{"formula": "LiIn2BiSe2", "sg": "I-4m2", "xc": "r2SCAN", "N(E) within ~0.2 eV of E_F [states/eV per atom]": 0.103, "isotropic shear modulus μ (Hill approximation) [GPa]": 15.23, "Young's modulus (Voigt–Reuss–Hill average) [GPa]": 39.69, "elastic stiffness coefficient c11 [GPa]": 66.79, "elastic stiffness coefficient c12 [GPa]": 18.54, "elastic stiffness coefficient c13 [GPa]": 26.73}
{"formula": "rhombohedral ZnIn2S4", "xc": "rev-vdW-DF2", "calculated minimum direct band gap [eV]": 0.180, "measured": "band gap = 2.99 eV (single crystal, 91 K, optical absorption)"}
{"formula": "GaB4NP4", "sg": "R3m", "xc": "MACE-MPA-0 (machine-learned potential)", "isotropic shear modulus μ (Hill approximation) [GPa]": 50.81, "Young's modulus (Voigt–Reuss–Hill average) [GPa]": 137.4, "elastic stiffness coefficient c11 [GPa]": 213.9, "elastic stiffness coefficient c12 [GPa]": 117.6, "elastic stiffness coefficient c13 [GPa]": 124.0, "elastic stiffness coefficient c33 [GPa]": 241.4}
{"formula": "ScFeBC", "sg": "P4/nmm", "xc": "PBEsol", "volume [Å³/atom]": 10.6}
{"formula": "Bi2In2Te3S3", "sg": "Pm", "xc": "LDA", "calculated minimum direct band gap [eV]": 0.505}
{"formula": "SiO2", "sg": "P6_222", "case": "+1.2% axial strain in the [0001] direction", "xc": "evGW@r²SCAN", "calculated minimum direct band gap [eV]": 9.912, "measured": "unstrained SiO2 (P42/mnm): optical gap = 8.75 eV (single crystal, 290 K, optical absorption threshold)"}
{"formula": "BaSrMgS2I2", "sg": "Cmmm", "xc": "r2SCAN", "E − E(I4mm ordering) [meV/atom]": 0.174}
{"formula": "CsO2Cl", "sg": "Cmcm", "case": "+3% biaxial strain in (100), no Poisson relaxation", "xc": "mTASK", "calculated E_gap [eV]": 4.74}
{"formula": "CdZnSnO4", "sg": "Pmma", "case": "under uniaxial strain of -3% in the [001] direction, other dimensions fixed", "xc": "MS2", "calculated minimum direct band gap [eV]": 0.904}
{"formula": "Bi3RuFe2O9", "sg": "P-3m1", "xc": "PBEsol", "N(E) within ~0.4 eV of E_F [states/eV per atom]": 0.592, "spin polarization near the Fermi level [%]": -46.09, "highest spin moment of any atom [μB]": 2.577}
{"formula": "Ni6BBi2", "sg": "Fm-3m", "case": "under uniaxial strain of +1% in the [110] direction, other dimensions fixed", "xc": "r2SCAN", "calculated E_gap [eV]": 0.00}
{"formula": "B1 GeC", "xc": "LDA", "remark": "doubtful: it includes the strain energy of another functional's geometry", "relative total energy (R3m phase taken as zero) [meV/atom]": 819.4}